DFT results

Crystal & Symmetry & Functional & Result & lab value \\
\hline
CsYTe3O8 & R-3 & r2SCAN meta-GGA & V/N 17 Å³ per atom & volume = 17.48 Å³/atom (298 K, diffraction) \\
ordered Hf$_{0.25}$Zr$_{0.5}$Ti$_{0.25}$N & P2/m & r2SCAN meta-GGA & mean net atomic charge of Hf from Bader analysis 2.14 e; mean net atomic charge of Zr from Bader analysis 1.95 e; mean net atomic charge of Ti from Bader analysis 1.78 e; mean net atomic charge of N from Bader analysis -1.96 e & - \\